First-principles data

* AgInGeS₄ (I4̄, No. 82): HSE06 (remark: with a line 83% as strong at 306 cm⁻¹) HSE06 frequency of the strongest IR mode 378 cm⁻¹
* AgTaWO₆ (R3, No. 146): HSE06 (remark: with a line 90% as strong at 201 cm⁻¹) HSE06 frequency of the strongest IR mode 580 cm⁻¹
* CeCr(BO₃)₂ (R3̄, No. 148): HSE06 HSE06 frequency of the strongest IR mode 1243 cm⁻¹, band strength A of the most intense infrared absorption with the HSE06 hybrid functional 5913 km/mol per formula unit, volume-normalised total infrared band strength at the HSE06 level 87.73 km/mol per Å³, fraction of the total IR intensity in the strongest line (HSE06) 62 %, maximum phonon frequency ω_max at Γ (HSE06, no NAC) 1270 cm⁻¹
* CrSBr (F-43m): HSE06 HSE06 frequency of the strongest IR mode 334 cm⁻¹, band strength A of the most intense infrared absorption with the HSE06 hybrid functional 273 km/mol per formula unit, volume-normalised total infrared band strength at the HSE06 level 7.69 km/mol per Å³, fraction of the total IR intensity in the strongest line (HSE06) 52 %, maximum phonon frequency ω_max at Γ (HSE06, no NAC) 362 cm⁻¹; vs experimental value: CrSBr (orthorhombic layered, Pmmn): highest zone-centre phonon = 367.5 cm⁻¹ (single crystal, Raman scattering)
* TlCrO3 (Pnma): HSE06 HSE06 frequency of the strongest IR mode 425 cm⁻¹, band strength A of the most intense infrared absorption with the HSE06 hybrid functional 849 km/mol per formula unit, volume-normalised total infrared band strength at the HSE06 level 79.66 km/mol per Å³, fraction of the total IR intensity in the strongest line (HSE06) 19 %, maximum phonon frequency ω_max at Γ (HSE06, no NAC) 667 cm⁻¹
* ZnCrF6 (R-3): HSE06 (remark: relaxed again to a volume 8% larger than its try's) HSE06 frequency of the strongest IR mode 575 cm⁻¹, band strength A of the most intense infrared absorption with the HSE06 hybrid functional 1716 km/mol per formula unit, volume-normalised total infrared band strength at the HSE06 level 32.97 km/mol per Å³, fraction of the total IR intensity in the strongest line (HSE06) 50 %, maximum phonon frequency ω_max at Γ (HSE06, no NAC) 669 cm⁻¹